- trigonal HfSiC₂ (space group P3m1), (0001)-plane biaxial strain: -1.6%: HSE06@PBE calculated smallest direct gap 1.729 eV
- cubic Cu₂O (space group Pn-3m), biaxially strained by -1.5% in the (001) plane, cell otherwise fixed: PBE0 calculated smallest direct gap 2.793 eV; vs measured: unstrained Cu2O (Pn-3m): band gap 2.2 eV (0 K)
- delafossite CuRhO₂, (0001)-plane biaxial strain: +1.6%: hybrid DFT (HSE06) calculated smallest direct gap 3.051 eV
- cubic ZnTe (space group F-43m): HSE06@PBE calculated smallest direct gap 2.213 eV; vs measured: band gap 2.28 eV (cubic, 300 K, direct)
- beta-Li₃Sb, uniaxial strain ∥ [110]: +0.8%: GW (G0W0 from PBEsol) calculated smallest direct gap 3.167 eV; vs measured: Li3Sb (Fm-3m): smallest direct gap 3.1 eV (film, optical)
- trigonal SrGaSnH (space group P3m1), uniaxial strain ∥ [0001]: +1.5%: PBE+D3 calculated smallest direct gap 0.486 eV
- antifluorite Mg₂Si, uniaxial strain ∥ [110]: -1.5%: hybrid DFT (HSE06) calculated smallest direct gap 2.558 eV; vs measured: unstrained Mg2Si (fluorite, Fm-3m): smallest direct gap 2.1 eV (Γ15 to Γ1 transition, from optical spectra)
- KF (space group Fm-3m): PW91+SOC calculated smallest direct gap 6.364 eV; vs measured: band gap 10.8 eV
- cubic BAs, 5 GPa: DFT (PBEsol) calculated smallest direct gap 3.305 eV; vs measured: BAs (zinc blende, F-43m) at ambient pressure: smallest direct gap 4.12 eV (300 K, spectroscopic ellipsometry)
- CaAl2Si2-type BaMg₂As₂: DFT (LDA) calculated smallest direct gap 1.575 eV
- cubic CsGeBr3 (space group Pm-3m): GW (G0W0 from PBE) calculated smallest direct gap 0.934 eV
- hawleyite (CdS): PBE0 calculated smallest direct gap 2.897 eV; vs measured: band gap 2.53 eV (zincblende, 0 K, direct)